DFT results

* MoTiPb2O6 in Fm-3m: r²SCAN (remark: doubtful) net magnetization 0.2 μ_B/atom
* V2CaBaO6 in P4/mmm, AFM, alternating (001) planes: PBE (remark: doubtful) net magnetization 0.0 μ_B/atom
* CoIr2FeTi4 in R-3m: PBEsol net magnetization 0.3 μ_B/atom
* Au2MnLa in P4/mmm: PBEsol net magnetization 1.0 μ_B/atom
* Fe2PtPd in Cmmm, at 4 GPa: r²SCAN net magnetization 1.7 μ_B/atom
* beta-CrPO4 in Cmcm, +1.5% biaxial strain in the (001) plane: PBE0 (remark: not the ground state) net magnetization 0.5 μ_B/atom
* Gd3Fe11B4 in P6/mmm: PBE+U net magnetization 0.2 μ_B/atom
* NaFeO2 (sodium ferrite) in C2/m, +1.5% equibiaxial strain in (001), other strain components zero: LAK net magnetization 0.0 μ_B/atom; vs experiment: unstrained NaFeO2 (R-3m): saturation moment per atom = 1.25 μB (in a saturating field, pulsed-field magnetization to 25 T)